First-principles data

formula  space group  case  expt.  theory  remark  result
Hf6NiSb2  P-62m, No. 189  -  -  r2SCAN  -  ΔE_f -0.55 eV/atom
NaP  C2221  -  -  r2SCAN  -  ρ_calc 1.85 g/cm³; E_hull (compound itself excluded from the hull) 62 meV per atom; cohesive energy 2.68 eV/atom
BiO2  C2/c, No. 15  -  optical gap 2.0 eV (monoclinic, powder, UV-Vis diffuse reflectance)  HSE06  -  calculated direct band gap 2.42 eV
CsAu3P6  P2/m, No. 10  -  -  r2SCAN  -  bulk modulus B_0 31 GPa
cubic FeSe2  -  -  -  DD-r2SCANH with spin-orbit coupling  -  DD-r²SCANH direct–fundamental gap difference E_g,dir − E_g 0.00 eV
NiCl2  Fd-3m, No. 227  -  NiCl2 (CdCl2 type, R-3m): ordered moment 2.11 μB (for Ni)  r2SCAN+rVV10  -  site magnetic moment (max.) 1.59 μB; J_s 0.40 T; E(lowest non-FM order) − E(FM) 5 meV per magnetic atom
NaMn3O4  Pm-3m  -  -  r2SCAN  -  magnetic moment per atom 0.58 μ_B/atom
SrCuBSe3  Cmcm, No. 63  -  -  HSE06  -  ΔE_f -0.81 eV/atom
Ru2TlGe2  I4/mmm, No. 139  -  -  r2SCAN  -  ρ_calc 10.26 g/cm³; E_hull (compound itself excluded from the hull) 271 meV per atom; cohesive energy 4.43 eV/atom; density of states at the Fermi energy 0.83 per eV per atom
KInBr2  Pnma, No. 62  gap: G0W0, wavelength: 589, thickness: 500  -  r2SCAN+rVV10 with independent particles and G0W0's gap, at long wavelengths  -  static refractive index in the independent-particle approximation 1.98; static birefringence Δn (IPA) 0.114
V3O4  I41md  -  -  r2SCAN+U  -  calculated direct band gap 0.61 eV
SrMg2P2  I4/mmm, No. 139  -  -  HSE06  -  average volume per atom 22.6 A^3/atom
Th2P2Te  P-3m1  -  -  r2SCAN+rVV10  -  magnetic moment per atom 0.00 μ_B/atom
Zr5CuAs3  P6_3/mcm, No. 193  -  -  PBE  -  average volume per atom 18.4 A^3/atom
BiAu3I6  R3, No. 146  -  -  HSE06  -  calculated direct band gap 2.77 eV
RuBi4Br2  I4/m, No. 87  -  -  PBE  -  ρ_calc 7.15 g/cm³; E_hull (compound itself excluded from the hull) -24 meV per atom; cohesive energy 3.12 eV/atom
Hf3Ta2Si3N  P6_3/mcm, No. 193  -  -  r2SCAN  -  calculated VBM–CBM gap 0.00 eV
RbNaHfF6  Cmcm  -  -  r2SCAN  -  magnetic moment per atom 0.00 μ_B/atom
VCrC2  R-3m  -  -  r2SCAN  -  bulk modulus B_0 283 GPa
CaCoO2  Fd-3m, No. 227  -  -  r2SCAN+U  -  ρ_calc 4.73 g/cm³; E_hull (compound itself excluded from the hull) 53 meV per atom
Cu3Te4Cl3  C2221  -  -  HSE06  -  calculated direct band gap 1.64 eV
Fe4I2Cl13  P-1, No. 2  -  -  r2SCAN+rVV10  -  ρ_calc 3.22 g/cm³; E_hull (compound itself excluded from the hull) 30 meV per atom; cohesive energy 3.05 eV/atom; density of states at the Fermi energy 0.15 per eV per atom
EuGdAgS3  C2/m  -  -  r2SCAN+rVV10  the magnetic order is undecided  site magnetic moment (max.) 6.99 μB; J_s 1.19 T; spin polarization ratio at the Fermi energy (absolute value) 100 %; E(lowest non-FM order) − E(FM) 3 meV per magnetic atom
GeS2  P4_2/nmc, No. 137  -  GeS2 (I-42d): volume 22.88 Å³/atom (diffraction)  rev-vdW-DF2  -  average volume per atom 22.3 A^3/atom
SrCu2O2  I4_1/amd, No. 141  -  density 5.54 g/cm³ (single crystal, X-ray density, X-ray diffraction)  r2SCAN  -  ρ_calc 5.62 g/cm³; E_hull (compound itself excluded from the hull) 22 meV per atom; cohesive energy 4.58 eV/atom
hexagonal P4O10  R3c  -  -  r2SCAN+D4  -  magnetic moment per atom 0.00 μ_B/atom
Pb2AlAsO6  R3  -  -  r2SCAN+rVV10  -  magnetic moment per atom 0.00 μ_B/atom
Ca5Pt2Cd  I4/mcm, No. 140  -  -  r2SCAN  -  ΔE_f -0.72 eV/atom
ZnMnF5  C2/c, No. 15  -  -  r2SCAN+U+rVV10  -  magnetic moment per atom 0.00 μ_B/atom
CuPt2AuS3  Imma, No. 74  -  -  r2SCAN+rVV10  -  ρ_calc 8.71 g/cm³; cohesive energy 4.48 eV/atom
LiTaOF4  I-4  -  -  HSE06  -  calculated VBM–CBM gap 6.12 eV
Li2FeO3  C2/m, No. 12  -  -  r2SCAN+U  -  site magnetic moment (max.) 3.24 μB; J_s 0.00 T; E(lowest non-FM order) − E(FM) -59 meV per magnetic atom